{"formula": "Sc₂InY₃Al₆N₁₂", "sg": "P31m", "xc": "GGA-PBE", "energy relative to the composition-weighted average of InYAl₂N₄ and ScYAl₂N₄ in their P3m1 forms [meV per atom]": 3.470, "hole effective mass (harmonic mean over directions) [m0]": 1.083}
{"formula": "cobalt nickel germanide CoNiGe₂", "sg": "Pmc2₁", "case": "(010) face, 11.7 Å film", "xc": "DFT-LDA", "density of states within about 0.2 eV of the Fermi energy [states/eV per atom]": 0.387}
{"formula": "stannite-type CuZn₂InSe₄", "case": "neutral V_Zn, 32-atom cell", "xc": "GGA-PBEsol", "mean radial shift ⟨Δr⟩ of the defect's first neighbours (negative if inward) [Å]": -0.159, "max. displacement of host atoms [Å]": 0.167}
{"formula": "magnesium zinc oxide MgZn₂O₃", "sg": "P3m1", "case": "neutral Zn_Mg (site 1 of 2), 36-atom cell, from the pure elements", "xc": "PBE+D3(BJ)", "remark": "doubtful: it includes the strain energy of another functional's geometry", "formation energy [eV]": 2.56}
{"formula": "ScBS₂O", "sg": "Cc", "xc": "MACE-MPA-0 (machine-learned potential)", "θ_D from the mean sound velocity [K]": 510.6}
{"formula": "Ru-Ga-Al compound Ru₆Ga₅Al", "sg": "Pmmm", "xc": "r²SCAN", "density of states within about 0.4 eV of the Fermi energy [states/eV per atom]": 0.738}
{"formula": "Rb-Au compound RbAu₅", "sg": "P6/mmm", "xc": "DFT-LDA", "remark": "doubtful: the k-mesh, or the interpolation on it, may be too coarse", "atomic volume [Å³ per atom]": 20.9, "experiment": "volume = 21.30 Å³/atom (diffraction)"}
{"formula": "rubidium calcium cadmium chloride Rb₄Ca₃CdCl₁₂", "sg": "Im3̄m", "xc": "DFT-LDA", "average electron effective mass [m0]": 0.45}
{"formula": "HfSnZrTiS₈", "sg": "P2/m", "xc": "PBE+D3(BJ)", "average distance d_avg from Hf to the 6 nearest atoms [Å]": 2.536, "average distance d_avg from Sn to the 6 nearest atoms [Å]": 2.565}
{"formula": "Si₂CGe(112̄0) slab", "sg": "R3m", "case": "3.6 Å film", "xc": "GGA-PBE", "⟨d_NN⟩ [Å]": 1.950, "vertical distance between the film's topmost and bottommost nuclei [Å]": 2.744, "closest atom–atom distance [Å]": 1.818}
{"formula": "hexagonal Laves phase CaMg₂", "case": "neutral Mg_Ca, 36-atom cell, Mg-rich", "xc": "WC", "remark": "doubtful: it includes the strain energy of another functional's geometry", "formation energy [eV]": 0.28}
{"formula": "ZrTiSi2", "sg": "Pmn21", "case": "(010) surface, 13.4 Å film", "xc": "GGA-PBE", "electron work function [eV]": 2.56}
{"formula": "zinc indium aluminum sulfide ZnInAlS₄", "sg": "R3m", "case": "(112̄0) face, 9.9 Å film", "xc": "PET-MAD-S 1.6 (machine-learned potential)", "specific surface energy [J/m2]": 0.47}
{"formula": "lanthanum boride LaB₆", "sg": "Pm3̄m", "case": "(110) face, 5.8 Å film", "xc": "GGA-PBEsol", "specific surface energy [J/m2]": 3.06}
{"formula": "ZnCdSc4O8", "sg": "R3m", "xc": "MACE-MPA-0 (machine-learned potential)", "remark": "doubtful: the cell and its end members may not have kept one structure", "energy relative to the composition-weighted average of CdSc₂O₄ and ZnSc₂O₄ in their R3m forms [meV per atom]": 31.95}
{"formula": "Mn3As2", "sg": "C2/m", "xc": "r²SCAN", "calculated band-gap energy [eV]": 0.00}
{"formula": "ScPb2NbO6", "sg": "Amm2", "case": "neutral Nb interstitial, 30-atom cell, from the pure elements", "xc": "MACE-MPA-0+D3(BJ) (machine-learned potential)", "formation energy [eV]": 2.71}
{"formula": "WHfS4", "sg": "P-6m2", "case": "P substituting for S (next to 3 Hf), 25% P", "xc": "rev-vdW-DF2", "density of states within about 0.4 eV of the Fermi energy [states/eV per atom]": 0.260}
{"formula": "Na₂CaOF₂", "sg": "P4/mmm", "case": "Ag_Ca, under +1% of biaxial strain in the (001) plane (on the ordered crystal's own axes), 1 in 4", "xc": "GGA-PBEsol", "cell length a [Å]": 4.693, "lattice parameter c [Å]": 4.454, "average bond length at the dopant site (6 nearest neighbors) [Å]": 2.335, "change in cell volume per atom [%]": -1.870}
{"formula": "NaLiAl2Si4O12", "sg": "C2", "xc": "GGA-PBEsol", "atomic volume [Å³ per atom]": 10.0}
{"formula": "Ta-Nb compound Ta₃Nb", "sg": "Fm3̄m", "xc": "PET-OMAD-S (machine-learned potential)", "Hill-averaged shear modulus G_H [GPa]": 22.97, "Hill Young's modulus E_H [GPa]": 65.93, "max. Γ phonon freq. (computed cell) [cm⁻¹]": 183.1, "ΔH_mix from the Im3̄m end members Ta and Nb [meV per atom]": 3.872, "ν_H": 0.435, "v_L (polycrystal) [km/s]": 3.650}
{"formula": "V₂SbTeS", "sg": "P2₁/m", "xc": "GGA-PBEsol", "cell length a [Å]": 6.592, "b-axis lattice constant [Å]": 3.310, "lattice parameter c [Å]": 9.030, "crystallographic density D_x [g/cc]": 6.747, "⟨d_NN⟩ [Å]": 2.452, "angle β between the conventional lattice vectors a and c [°]": 106.8}
{"formula": "RbMnSb", "sg": "P4/nmm", "case": "under -1.5% of biaxial strain in the (001) plane (on the ordered crystal's own axes)", "xc": "GGA-PBE", "calculated largest spacing between adjacent energy levels near the Fermi level [eV]": 0.678, "calculated electronic gap between occupied and empty levels [eV]": 0.678}
{"formula": "wurtzite InSb(112̄0) slab", "case": "9.2 Å film", "xc": "GGA-PBEsol", "conduction band minimum below the vacuum level [eV]": 3.79, "experiment": "InSb (cubic, F-43m): electron affinity = 4.59 eV"}